crystal	space group	functional	remark	B0 [GPa]	lab value
Tl2BaSn2Te4	C2/m	DFT (PBEsol)	-	28	-
orthorhombic Nb5 Pt1	Cmmm, no. 65	DFT (PBEsol)	-	207	-
monoclinic Cd1 Hg2 In3 Sb3 Te3	Cm, no. 8	MACE-MPA-0 (machine-learned potential)	-	37	-
tetragonal Ga2 Se1 Te2	I4_1md, no. 109	PET-OMat-S (machine-learned potential)	doubtful: the cell is unstable against strain in DFT	20	Ga2 Se1 Te2 (defect zincblende, aperiodic 2D vacancy structures, F-43m): bulk modulus 38 GPa (powder, 300 K, high-pressure X-ray diffraction in diamond anvil cell)
hexagonal Ag3 Cu1 Ti2	P-6m2, no. 187	PET-OMAD-S (machine-learned potential)	-	132	-
monoclinic Mg2 O6 Si1 Sn1	C2/m, no. 12	DFT (PBEsol)	-	169	-
tetragonal Au2 Cd1 Si1 Te4	I-42m, no. 121	r2SCAN meta-GGA	-	52	-
monoclinic Al2 N1 P1	Cm, no. 8	DFT (PBEsol)	-	126	-
monoclinic Co1 Ni7 Ti4	P2/m, no. 10	EAM (force field)	-	146	-
rhombohedral Ge1 Ir1 Pd3 Si3	R3, no. 146	PET-OMat-S (machine-learned potential)	-	145	-
AuAg	Pmmn	r2SCAN meta-GGA	-	127	-
YCoAl5	P4/mmm	HSE06 hybrid DFT	-	100	-
MgYZn2Ga	I-4m2	HSE06 hybrid DFT	-	67	-
CsAuMnTe2	Cmme	MACE-MPA-0 (machine-learned potential)	not the ground state	16	-
tetragonal ordered W0.625Mo0.375	P-4m2, no. 115	PET-MAD-S 1.6 (machine-learned potential)	-	228	-
orthorhombic Cs2 Sn1 Zn1	Cmcm, no. 63	DFT (PBEsol)	-	12	-
trigonal F6 Ra2 Zn1	P-3m1, no. 164	DFT (PBEsol)	-	74	-
CoAl5	Pmmm	DFT (PBEsol)	-	111	-
orthorhombic Ag10 Au1 Pt1	Fmmm, no. 69	PET-OMat-S (machine-learned potential)	-	98	-
tetragonal Al1 Mg1 Ni2	P4/mmm, no. 123	HSE06 hybrid DFT	-	121	-
monoclinic ordered Sn0.75Ge0.25Se	Cm, no. 8	DFT-LDA	-	20	-
rhombohedral Na1 Sb1 Sn1	R3m, no. 160	DFT (PBEsol)	-	25	-
KMoCl6	R-3	PET-OMat-S (machine-learned potential)	-	6	-
CuAu-ordered copper indium diselenide	-	r2SCAN meta-GGA	-	61	CuInSe2 (I-42d): bulk modulus 72 GPa (X-ray diffraction in a diamond anvil cell)